Formula & Space group & Case & Theory & Mean atomic volume [A^3/atom] & experiment \\
\hline
Al2O3 & R3m & +2.4% uniaxial strain along [0001] & PET-MAD-S 1.6+D3(BJ) (machine-learned potential) & 9.1 & unstrained Al2O3 (R-3c): volume = 8.49 Å³/atom (298 K, diffraction) \\